Simulation summary

| Compound | Symmetry | Method | Average volume per atom [A^3/atom] | expt. |
|---|---|---|---|---|
| AlTaO4 | Cmmm | WC | 10.4 | AlTaO4 (C2/m): volume = 11.73 Å³/atom (diffraction) |